DFT results

With r2SCAN meta-GGA, we obtain for IrRu3 (Pmm2, no. 25) a volume of 14 Å³ per atom.

With SevenNet-0+D3(BJ) (machine-learned potential), we obtain for ScInGaAlS6 (R3) a volume of 19 Å³ per atom.

Calculations on O6PbSnTi2 (Fm-3m, no. 225) (8 GPa) with rev-vdW-DF2+SOC yield a theoretical smallest direct gap of 1.208 eV.

With HSE06 hybrid DFT, we obtain for Cd3HgSTe3 (R3m, no. 160) (in the HgZn3STe3 lattice) a theoretical smallest direct gap of 0.717 eV.

With r2SCAN meta-GGA, we obtain for alpha-BW (ε_biax = +0.5% in the (110) plane) a volume of 10 Å³ per atom. In the lab, unstrained BW (I41/amd) shows a volume of 10.27 Å³/atom (diffraction).

With mTASK, we obtain for C24H16S2 (P2_1/c, no. 14) (0.5 GPa) a theoretical smallest direct gap of 2.454 eV.

Calculations on FeCo5Zn2 (I4/mmm) with BEEF-vdW yield an energy of formation of 0.0 eV per atom.

With SevenNet-0 (machine-learned potential), we obtain for TaRu2Ni3Al4 (P4mm) a lowest optical phonon at the zone centre (negative if imaginary) of 54.03 cm⁻¹.